NbVFe (Imma), on the lattice of NbMnFe by r2SCAN meta-GGA -> computed VBM–CBM gap 0.00 eV
TiF (R-3m), -2% biaxial strain in the (0001) plane by r2SCAN+D3(BJ) -> computed VBM–CBM gap 0.00 eV
PbSiN$_{2}$ (I$\bar{4}$2d), on the lattice of CaSiN2 by B3PW91 -> computed VBM–CBM gap 1.33 eV
Cd$_{6}$ZnS$_{7}$ (R3m) by DFT (PBEsol) -> computed VBM–CBM gap 1.06 eV
NbW (Cmmm), at 10 GPa by r2SCAN meta-GGA -> computed VBM–CBM gap 0.00 eV
Cd$_{3}$STe$_{2}$ (P6$_{3}$mc) by PBE0-1/3 -> computed VBM–CBM gap 2.19 eV
stannite Cu2HgSiTe4 (I-42m), +3% biaxial strain in the (110) plane, other dimensions held by HSE06 hybrid DFT -> computed VBM–CBM gap 0.64 eV
MgSrAu$_{2}$Zn$_{2}$ (P$\bar{3}$m1) by HSE06 hybrid DFT -> computed VBM–CBM gap 0.00 eV
TiVGe (P4/nmm) by HSE12s+SOC -> computed VBM–CBM gap 0.00 eV
SrFI (P4/nmm) by HSE06 hybrid DFT -> computed VBM–CBM gap 5.52 eV
hexagonal MnCoGe, +2.4% biaxial strain in the (10-10) plane by PBEsol+DMFT -> computed VBM–CBM gap 0.00 eV
BSe (P6$_{3}$mc) by rev-vdW-DF2 -> computed VBM–CBM gap 0.00 eV
ZrPd$_{2}$Ga (Fm$\bar{3}$m) by WC -> computed VBM–CBM gap 0.00 eV
Cs2NaInCl6 (Fm-3m), on the lattice of Cs2AgInCl6 by HSE06 hybrid DFT -> computed VBM–CBM gap 4.55 eV [measured: unstrained Cs2NaInCl6 (Fm-3m): optical gap = 4.9 eV (powder, UV-vis absorption)]
Hg$_{5}$S$_{2}$Se$_{3}$ (R3m) by BLYP+D3 -> computed VBM–CBM gap 0.00 eV
Mg2HfTiO6 (R3) by LAK -> computed VBM–CBM gap 4.28 eV
TiMoReS$_{6}$ (Cm), at 1.5 GPa by BEEF-vdW -> computed VBM–CBM gap 0.00 eV
ramsdellite-type TiO$_{2}$, +2.4% biaxial strain in the (100) plane by DFT (PBEsol) -> computed VBM–CBM gap 2.48 eV [measured: unstrained TiO2 (anatase, I41/amd): band gap = 3.3 eV]
GeSc2Se4 (R3m) by HISS+SOC -> computed VBM–CBM gap 0.56 eV
Hf$_{3}$N$_{4}$ (C2/m) by DFT (PBEsol) -> computed VBM–CBM gap 0.96 eV [measured: Hf3N4 (cubic Th3P4 type, I-43d): band gap = 1.8 eV (nearly direct; spectroscopy combined with theory, soft X-ray spectroscopy)]
Ti4Al3 (I4/mmm), on the lattice of V4Al3 by vdW-DF-cx -> computed VBM–CBM gap 0.00 eV
HfTi3S8 (R-3m) by HSE06 hybrid DFT -> computed VBM–CBM gap 0.44 eV
B1 SrSe by HSE06 hybrid DFT -> computed VBM–CBM gap 3.11 eV [measured: band gap = 3.81 eV (NaCl type, single crystal, 2 K, indirect, X conduction band to Gamma valence band)]
CaSnTi2O6 (Amm2) by LC-ωPBE -> computed VBM–CBM gap 7.94 eV
NaO$_{3}$ (P2$_{1}$), at 5 GPa by HSE06 hybrid DFT -> computed VBM–CBM gap 0.00 eV
Al8N5P3 (P3m1), on the lattice of Ga8N5P3 by HSE06 hybrid DFT -> computed VBM–CBM gap 0.00 eV
Cu$_{2}$GaBS$_{4}$ (I$\bar{4}$) by mTASK -> computed VBM–CBM gap 2.64 eV
BaGaH5 (P21) by DD-RSH-CAM -> computed VBM–CBM gap 5.09 eV
NSe (C2/c), at 0.5 GPa by HSE12s -> computed VBM–CBM gap 2.71 eV
TaMn4Ru (F-43m), +2% biaxial strain in the (111) plane by HSE06 hybrid DFT -> computed VBM–CBM gap 0.00 eV
AuLiCuPSe$_{4}$ (I$\bar{4}$) by HSE06 hybrid DFT -> computed VBM–CBM gap 1.38 eV
K2Cd2OSe2 (C2/m), +3% biaxial strain in the (010) plane by evGW@r2SCAN -> computed VBM–CBM gap 2.72 eV